Simulation summary

compound & symmetry & case & functional & remark & result & observed \\
\hline
cesium silver selenide (CsAg₄Se₃) & P4/mmm & - & PET-OMAD-S (machine-learned potential) & - & lowest optical phonon frequency at Γ (imaginary shown as negative) 34.40 1/cm & - \\
ordered Sc₀.₂₅In₀.₂₅Al₀.₅N & P3m1 & external pressure of 4.5 GPa & GGA-PBEsol & - & lowest optical phonon frequency at Γ (imaginary shown as negative) 71.06 1/cm; mean electronic dielectric constant ε_∞ 5.905; orientationally averaged refractive index in the long-wavelength limit 2.430 & - \\
nickel titanium silicide (Ni₄TiSi₃) & R3 & - & MACE-MPA-0 (machine-learned potential) & - & lowest optical phonon frequency at Γ (imaginary shown as negative) 83.25 1/cm & - \\
rock salt InN & Fm3̄m & uniaxial [001] strain of +1.5% & GFN1-xTB (tight binding) & - & lowest optical phonon frequency at Γ (imaginary shown as negative) 219.5 1/cm & - \\
Cd2ZnSSe2 & I-4m2 & - & r2SCAN meta-GGA & - & lowest optical phonon frequency at Γ (imaginary shown as negative) 48.41 1/cm & - \\
copper silver oxide (CuAgO) & F4̄3m & - & SevenNet-0 (machine-learned potential) & - & lowest optical phonon frequency at Γ (imaginary shown as negative) 61.78 1/cm & - \\
tin magnesium oxide (SnMgO₂) & - & ultrathin sheet & r2SCAN meta-GGA & - & lowest optical phonon frequency at Γ (imaginary shown as negative) 194.8 1/cm & - \\
wurtzite SiC & - & +1.5% (0001) biaxial strain, out-of-plane dimension fixed & GGA-PBE & - & lowest optical phonon frequency at Γ (imaginary shown as negative) 269.6 1/cm & - \\
barium phosphide (Ba₃P) & P6₃/mcm & external pressure of 6 GPa & GGA-PBEsol & - & lowest optical phonon frequency at Γ (imaginary shown as negative) -47.51 1/cm & - \\
BaAl₂B₂O₇ & R32 & +3% (0001) biaxial strain, out-of-plane dimension fixed & GGA-PBEsol & - & lowest optical phonon frequency at Γ (imaginary shown as negative) 64.16 1/cm; mean electronic dielectric constant ε_∞ 2.515; orientationally averaged refractive index in the long-wavelength limit 1.586; signed birefringence (n_ε − n_ω) -0.100 & unstrained BaAl2B2O7 (R32): electronic permittivity 2.3 (along c, square of the refractive index at the longest measured wavelength) \\
ZrSiC₂ & R3m & uniaxial [0001] strain of +0.75% & GGA-PBEsol & - & lowest optical phonon frequency at Γ (imaginary shown as negative) 128.6 1/cm & - \\
ordered Sn₀.₂₅Ge₀.₇₅ & P3̄m1 & +4.5% (0001) biaxial strain, out-of-plane dimension fixed & GGA-PBEsol & - & lowest optical phonon frequency at Γ (imaginary shown as negative) 37.64 1/cm & - \\
ordered Si₀.₁₂₅Ge₀.₈₇₅ & Pmm2 & - & GFN1-xTB (tight binding) & - & lowest optical phonon frequency at Γ (imaginary shown as negative) 62.07 1/cm & - \\
MoP & P-6m2 & +2.4% biaxial strain in the (0001) plane & SevenNet-l3i5 (machine-learned potential) & - & lowest optical phonon frequency at Γ (imaginary shown as negative) 311.9 1/cm & - \\
MnCr2O4 & I41md & - & PET-OMat-S (machine-learned potential) & doubtful & lowest optical phonon frequency at Γ (imaginary shown as negative) 186.5 1/cm & - \\
lithium mercury phosphide (LiHgP) & F4̄3m & +3% (111) biaxial strain, out-of-plane dimension fixed & PBE+D3(BJ) & - & lowest optical phonon frequency at Γ (imaginary shown as negative) 136.5 1/cm & - \\
V3Mo & Fm-3m & - & r2SCAN meta-GGA & - & lowest optical phonon frequency at Γ (imaginary shown as negative) 230.5 1/cm & - \\
ordered PbS₀.₅Se₀.₅ & R3̄m & -1.5% strain along [11̄00], no Poisson relaxation & PET-MAD-S 1.6 (machine-learned potential) & - & lowest optical phonon frequency at Γ (imaginary shown as negative) 46.95 1/cm & - \\
intermetallic TiAuAg₂ & P4/mmm & - & EAM (force field) & - & lowest optical phonon frequency at Γ (imaginary shown as negative) 108.2 1/cm & - \\
Cd4S3Te & P3m1 & -1.2% biaxial strain in the (0001) plane & r2SCAN meta-GGA & - & lowest optical phonon frequency at Γ (imaginary shown as negative) 23.53 1/cm & - \\
intermetallic Co₃Pd & P3̄m1 & - & PET-OMat-S (machine-learned potential) & - & lowest optical phonon frequency at Γ (imaginary shown as negative) 24.73 1/cm & - \\
ordered ZnS₀.₈Se₀.₂ & R3m & - & Stillinger-Weber (force field) & - & lowest optical phonon frequency at Γ (imaginary shown as negative) 46.81 1/cm & - \\
SrAl4 & I4/mmm & - & GGA-PBE & - & lowest optical phonon frequency at Γ (imaginary shown as negative) 62.00 1/cm & - \\
ruthenium nickel silicide (RuNiSi) & F4̄3m & - & r2SCAN meta-GGA & - & lowest optical phonon frequency at Γ (imaginary shown as negative) 224.8 1/cm & - \\